First-principles data

* Ba2GaSe4 (P21/c): RPBE mean atomic volume 33.5 Å^3/atom
* half-Heusler HfCoSb: OFR2 mean atomic volume 18.0 Å^3/atom
* cubic barium metastannate (Pm-3m): MS2 mean atomic volume 14.3 Å^3/atom; vs experimental value: volume 13.87 Å³/atom (diffraction)
* bismuth tungsten oxide (Pca21): revPBE+D3 mean atomic volume 13.8 Å^3/atom; vs experimental value: volume 13.55 Å³/atom (diffraction)
* NaCl-type tin monotelluride: revPBE mean atomic volume 33.8 Å^3/atom; vs experimental value: volume 31.45 Å³/atom (diffraction)
* A15 Nb3Pb: AM05 mean atomic volume 18.6 Å^3/atom; vs experimental value: volume 18.30 Å³/atom (diffraction)
* Ruddlesden-Popper distrontium titanate: revPBE+D3 mean atomic volume 13.6 Å^3/atom; vs experimental value: volume 13.58 Å³/atom (diffraction)
* fcc metallic silver: DFT-LDA mean atomic volume 16.0 Å^3/atom; vs experimental value: volume 16.87 Å³/atom (diffraction)
* rock-salt CsH (Fm-3m): MACE-MPA-0 (a learned potential that was trained on PBE), at its own relaxed structure and not DFT's mean atomic volume 31.9 Å^3/atom; vs experimental value: volume 32.40 Å³/atom (diffraction)
* SCOC (I4/mmm): revPBE+D3 mean atomic volume 17.5 Å^3/atom; vs experimental value: volume 17.63 Å³/atom (diffraction)
* Cd1 Cs2 Se8 Sn3 (P212121): DFT-LDA mean atomic volume 30.7 Å^3/atom; vs experimental value: volume 33.44 Å³/atom (293 K, diffraction)
* α-WB (I41/amd): vdW-DF3-opt2 mean atomic volume 10.4 Å^3/atom; vs experimental value: volume 10.27 Å³/atom (diffraction)
* galenobismutite (PbBi2S4): revPBE+D3 mean atomic volume 24.1 Å^3/atom; vs experimental value: volume 25.03 Å³/atom (diffraction)
* CsGdHgSe3 (Cmcm): DFT (PBE) mean atomic volume 33.3 Å^3/atom; vs experimental value: volume 30.58 Å³/atom (153 K, diffraction)
* CsYTe3O8 (R-3): r²SCAN+D3 mean atomic volume 17.1 Å^3/atom; vs experimental value: volume 17.48 Å³/atom (298 K, diffraction)
* Ru3 Sn7 (Im-3m): hybrid DFT (HSE06) mean atomic volume 20.3 Å^3/atom; vs experimental value: volume 20.46 Å³/atom (293 K, diffraction)